Computed values

Mg4ZnCd3In4 (space group P-43m) by PET-OMat-S (machine-learned potential) → bulk modulus K 43 GPa
K2MoBr6 (space group R-3) by r²SCAN+rVV10 (remark: without LO-TO splitting) → maximum zone-center phonon frequency (no LO-TO splitting) 239 cm^-1
ZnS (space group P3m1), +1.6% biaxial strain parallel to (0001) by DFT-r2SCAN → E_strained − E_unstrained 4.917 meV per atom, ⟨σ∥⟩ (tension positive) 2.460 GPa
In3Al2AsSb4 (space group R3m) by optPBE-vdW → lowest zone-centre optic mode frequency (negative when imaginary) 25.32 cm^-1
LaZn2AlGe (space group Imm2) by DFT (LDA) → average DOS within approximately ±0.2 eV of the Fermi level 0.323 states/eV per atom
Ti3Mo3Au2 (space group R32) by DFT-PBEsol → calculated electronic band gap 0.00 eV
Hg2SiGePAs3 (space group P1) by DFT-PBEsol (remark: without LO-TO splitting) → maximum zone-center phonon frequency (no LO-TO splitting) 427 cm^-1
MgZn5S2Se4 (space group Cm), -1.5% uniaxial strain along [001] by DFT-PBEsol → E_strained − E_unstrained 1.533 meV per atom, uniaxial stress (tension positive) -1.490 GPa
Pt2PdSn (space group Pmmm), same cell size and shape as Pt2PdAl by DFT-r2SCAN → ρ(300 K) 20.2 μΩ cm
InSe (space group C2/m), +1.5% biaxial strain parallel to (100) by r²SCAN+D3(BJ) (remark: doubtful: it relaxed to a cell whose proportions differ from the given one's by over 8%) → atomic volume 27.5 Å3/atom
KMg4As3 (space group P4/mmm) by DFT-PBEsol (remark: without LO-TO splitting) → maximum zone-center phonon frequency (no LO-TO splitting) 310 cm^-1
CsNaS (space group P4/nmm) by DFT-HSE06 → unit-cell edge length a 4.812 angstrom, length of lattice vector c 7.890 angstrom, crystal density 3.417 g/cc, average nearest-neighbor distance 3.103 angstrom; vs lab value: a = 4.821, c = 7.856 Å (diffraction)
MgMn3STe3 (space group Amm2) by DFT-r2SCAN (remark: not the ground state) → calculated electronic band gap 0.99 eV
Mg2CdZn2O5 (space group R-3m) by PET-MAD-S 1.6 (machine-learned potential) → elastic constant C44 69.80 GPa, νH 0.291, polycrystalline longitudinal elastic wave velocity vl 6.680 km s⁻¹, aggregate shear-wave velocity VS 3.628 km s⁻¹, elastic-constant Debye temperature TD 555.8 K
GaAl3N2As2 (space group Cmm2) by DFT-r2SCAN → formation enthalpy -0.60 eV atom⁻¹
In3BN4 (space group P-43m) by GFN1-xTB (tight binding) → polycrystalline longitudinal elastic wave velocity vl 5.205 km s⁻¹, aggregate shear-wave velocity VS 2.653 km s⁻¹, elastic-constant Debye temperature TD 367.0 K